Computed values

At the CAM-B3LYP level, Mn2ZnAs2 in P-3m1 (on the r2SCAN structure) shows a calculated Eg^dir of 3.66 eV. At the r2SCAN+rVV10 level, wurtzite ZnS shows a static dielectric constant ε0 of 8.3. In experiments on ZnS (F-43m), the static permittivity is 8.9 (300 K, oscillator fit to infrared reflectivity). At the r2SCANh level, ZrSiS in P4/nmm shows a formation energy from the elements of -1.39 eV atom⁻¹. At the PBE+D3 level, spinel ZnFe₂O₄ in Fd3̄m shows an a-axis lattice constant of 8.445 Å. Experiment gives it a = 8.42 Å (spinel, synthetic). At the r2SCAN meta-GGA level, β-CdP2 in P43212 shows a static dielectric constant ε0 of 10.7. According to AM05, V₅Ge₃ in I4/mcm has a magnetic moment per atom of 0.00 Bohr magnetons per atom. According to vdW-DF-cx, KCu₃S₂ in C2/m has an a-axis lattice constant of 14.429 Å, a unit-cell parameter b of 3.847 Å, a unit-cell edge length c of 8.154 Å and an interaxial angle β of 113.00 °. As measured, it has a = 14.773, b = 3.946, c = 8.182 Å (single crystal, X-ray diffraction, on the paper's own axes). According to r2SCAN0, Ba2B6O9(OH)4 in P21 has an a-axis lattice constant of 6.809 Å, a unit-cell parameter b of 8.677 Å, a unit-cell edge length c of 8.441 Å and an interaxial angle β of 100.71 °. At the vdW-DF-cx level, Th3P4-type La₃Se₄ shows an atomic volume of 25.9 A^3/atom. Experiment gives it a volume of 26.45 Å³/atom (diffraction). At the GLLB-SC level, Na₂CdGe₂Se₆ in Cc (at the r2SCAN+rVV10 geometry) shows a calculated Eg^dir of 2.79 eV. According to an optimally tuned hybrid, Na₆Si₃OS₈ in P2₁/c (at the r²SCAN equilibrium geometry) has a calculated band gap of 6.02 eV. Measurements on Na6Si3OS8 (monoclinic) find a band gap of 3.57 eV. According to vdW-DF2, Cr3Si in Pm-3n has a calculated band gap of 0.00 eV. Experiment gives it a band gap of 0 eV (A15, metallic, no gap). According to SCAN, A15 Cr3Ga in Pm-3n (remark: in its own antiferromagnetic order) has a magnetic moment per atom of 0.00 Bohr magnetons per atom. According to vdW-DF-cx, β-Nb₃Br₈ has an atomic volume of 25.2 A^3/atom. As measured, it has a volume of 25.64 Å³/atom (diffraction). According to HSE06 hybrid DFT, zincblende InP in F4̄3m (at the r2SCAN+rVV10 geometry) has a calculated band gap of 1.42 eV. When it is measured, the band gap is 1.35 eV (300 K). According to B3LYP, rocksalt YbS in Fm3̄m has a calculated band gap of 1.60 eV. When it is measured, the optical gap is 0.98 eV (optical spectroscopy). According to r2SCAN meta-GGA, B1 NaF (geometry optimized at the r²SCAN-D4 level) (remark: of the electrons alone, at long wavelengths) has a real part of the refractive index of 1.35 and a refractive index anisotropy (Δn) of 0.000. Experimentally, it has a refractive index of 1.328 (at 486 nm). At the r2SCAN meta-GGA level, rhombohedral Sb2Te3 in R-3m shows an a-axis lattice constant of 4.307 Å and a unit-cell edge length c of 32.456 Å. Experimentally, it has a = 4.264, c = 30.458 Å. At the RPBE level, Cs₂AgBiBr₆ in Fm3̄m shows an elastic modulus C33 of 16.3 GPa, an elastic modulus C44 of 6.0 GPa and an elastic modulus C66 of 6.0 GPa. As measured, Cs2AgBiBr6 (Fm-3m) has a C44 of 10.1 GPa (single crystal, 293 K, Brillouin light scattering). At the revPBE+D3 level, orthorhombic I in Cmce shows an a-axis lattice constant of 7.148 Å, a unit-cell parameter b of 4.482 Å and a unit-cell edge length c of 9.638 Å. When I (Cmce) is measured, a = 4.78, c = 9.77 Å (on the paper's own axes). According to HSE06+D3, ZrSiO₄ in I4₁/amd has an ion-clamped dielectric constant of 3.68. In the lab, it shows an electronic permittivity of 3.84 (zircon, at optical frequencies, approximate). According to PET-OMATPES (a learned potential that was trained on r2SCAN), at its own relaxed structure and not DFT's, tetragonal SnO has a formation energy from the elements of -1.35 eV atom⁻¹. Experiment gives SnO (P4/nmm) a formation enthalpy of -66.8 kcal/mol (from crystalline Sn). At the r2SCAN-L level, Zn₃P₂S₈ in P4̄n2 shows an atomic volume of 21.4 A^3/atom. Measurements on Zn3P2S8 (P-4n2) find a volume of 21.31 Å³/atom (diffraction). According to PBE+D3, Dy2S3 in Pnma has an a-axis lattice constant of 7.210 Å, a unit-cell parameter b of 3.849 Å and a unit-cell edge length c of 15.014 Å. Experiment gives it a = 7.282, b = 3.878, c = 15.14 Å (295 K, powder X-ray diffraction, on the paper's own axes).